[vdW-DF] Ti2AlC MAX phase in P63/mmc, +2% biaxial strain in the (0001) plane, other dimensions held: theoretical band-gap energy = 0.00 eV; vs experimental value: unstrained Ti2AlC (MAX phase, P63/mmc): band gap 0 eV (a metal, no gap)
[GGA-PBEsol] tetragonal AlPS4 in I-4, No. 82: theoretical band-gap energy = 2.10 eV
[GGA-PBEsol] tetragonal OsO2 in P42/mnm, No. 136: theoretical band-gap energy = 0.00 eV
[GW (G0W0@PBE)] 2H-AlAuO2 in P63/mmc: theoretical band-gap energy = 1.71 eV
[HSE] AlN, at 2 GPa: theoretical band-gap energy = 5.65 eV; vs experimental value: AlN (adamantine, P63mc) at ambient pressure: band gap 6.2 eV (300 K)
[WC] trigonal PbBe2P2 in P-3m1, No. 164: theoretical band-gap energy = 0.00 eV
[B3LYP] tetragonal TiSiC2 in P-4m2, No. 115: theoretical band-gap energy = 1.98 eV
[HSE06@PBE] tetragonal Sr2ZnN2 in I4/mmm, No. 139, on the lattice of Ca2ZnN2: theoretical band-gap energy = 1.61 eV
[HSE06@PBE] rhombohedral ZnSiN2 in R3m, No. 160: theoretical band-gap energy = 2.22 eV
[WC] cubic CsMgF3 in Pm-3m, No. 221: theoretical band-gap energy = 6.86 eV
[HSE06@PBE] CdTe: theoretical band-gap energy = 1.47 eV; vs experimental value: band gap 1.5 eV (sphalerite, at Γ)
[PBEsol+D3(BJ)] zinc-blende BP in F-43m, No. 216, -0.5% uniaxial strain along [110]: theoretical band-gap energy = 1.03 eV; vs experimental value: unstrained BP (F-43m): band gap 2.1 eV (indirect)
[GGA-PBE] calcite (CaCO3): theoretical band-gap energy = 5.06 eV
[PBE0] trigonal GaAl2NP2 in P3m1, No. 156, -1.5% biaxial strain in the (0001) plane: theoretical band-gap energy = 1.51 eV
[GGA-PBEsol] tetragonal RuCoAl2 in P4/mmm, No. 123: theoretical band-gap energy = 0.00 eV
[HSE06@PBE] zinc-blende BeS, -0.5% uniaxial strain along [110]: theoretical band-gap energy = 4.00 eV; vs experimental value: unstrained BeS (F-43m): band gap 5.5 eV
[GGA-PBE] antifluorite Na2Se, +3% biaxial strain in the (001) plane, other dimensions held: theoretical band-gap energy = 1.83 eV
[GGA-PBE] BaLi in Pm-3m: theoretical band-gap energy = 0.00 eV
[B3LYP] tetragonal InAl2PAs2 in I-4m2, No. 119: theoretical band-gap energy = 2.47 eV
[GW (G0W0@PBE)] trigonal B2NP in P3m1, No. 156, at 1.5 GPa: theoretical band-gap energy = 1.24 eV
[PBEsol0] rock-salt PbTe in Fm-3m, No. 225, +1.5% biaxial strain in the (001) plane: theoretical band-gap energy = 1.58 eV; vs experimental value: unstrained PbTe (Fm-3m): band gap 0.32 eV (298 K)
[GGA-PBEsol] rhombohedral CsSbF6 in R-3, No. 148: theoretical band-gap energy = 5.15 eV
[HSE] NaCl-type BaSe: theoretical band-gap energy = 2.77 eV; vs experimental value: band gap 3.58 eV
[GW (G0W0@PBEsol)] K3OI in Pm-3m, at 6 GPa: theoretical band-gap energy = 3.07 eV